DFT results

crystal, symmetry, system, theory, remark, result, lab value
stishovite (SiO2), P42/mnm, at 3 GPa, DFT (PBE), -, lowest optical phonon at the zone centre (negative if imaginary) 219.4 cm⁻¹; mean electronic relative permittivity 3.453, SiO2 (phase not stated) at ambient pressure: electronic permittivity 2.3 (from n squared)
rhombohedral VNiSi4, No. 166, -, DFT (PBEsol), -, density 4.447 g/cm³; mean distance to the nearest neighbour 2.341 Å; lattice constant a 3.644 Å; lattice constant c 21.63 Å; mean distance from the V site to its 8 nearest neighbours 2.505 Å, -
hexagonal Ti6InSb, No. 187, at a pressure of 7.5 GPa, DFT-LDA, -, density of states within about 0.2 eV of the Fermi level 1.055 states/eV per atom, -
tetragonal Fe3Mn2Ni, No. 123, -, DFT (PBEsol), -, volume 10.7 Å³ per atom, -
orthorhombic LiFePO4, No. 62, -, DFT (PBEsol), -, lattice constant a 10.23 Å; lattice constant b 5.965 Å; lattice constant c 4.680 Å; density 3.669 g/cm³; mean distance to the nearest neighbour 1.695 Å; shortest distance from Li to its first shell of neighbours 2.076 Å, "a = 10.33, b = 6.006, c = 4.69 Å (olivine, single crystal, 300 K, Pnma setting, powder XRD, on the paper's own axes), density 3.6 g/cm³ (triphylite)"
hexagonal CuSn, No. 191, "(0001) plane strained biaxially by +2.4%, remaining dimensions unchanged", SevenNet-0 (machine-learned potential), -, "energy relative to the unstrained cell 11.60 meV/atom; mean in-plane stress, positive in tension 3.657 GPa", -
tetragonal Mg2SnCdS4, No. 123, -, MACE-MPA-0 (machine-learned potential), -, bulk modulus 63 GPa, -
CoTiAl, I4mm, -, DFT (PBEsol), -, density of states within about 0.2 eV of the Fermi level 0.940 states/eV per atom; mean Fermi velocity 2.336 10⁵ m/s; shear modulus (Hill average) 75.28 GPa; Young's modulus (Hill average) 194.3 GPa; elastic constant C11 259.8 GPa; elastic constant C12 85.60 GPa, -
β-InSe, No. 194, -, PBEsol+D3(BJ), doubtful: it includes the strain energy of another functional's geometry, formation energy -0.41 eV per atom, "InSe (R3m): formation enthalpy -118 kJ/mol, or -0.611 eV per atom (at 298 K)"
Nb3ZrC2, Cm, -, DFT (PBEsol), -, density 7.578 g/cm³; mean distance to the nearest neighbour 2.189 Å; lattice constant a 11.45 Å; lattice constant b 3.145 Å; lattice constant c 5.453 Å; β of the conventional cell 118.4 °, -
cubic Al3BAs4, No. 215, -, PBE+D3(BJ), doubtful: it includes the strain energy of another functional's geometry, formation energy -0.18 eV per atom, -
TiCo, Pm-3m, at 12 GPa, RPBE, doubtful, largest spin moment on one atom 0.890 μB, -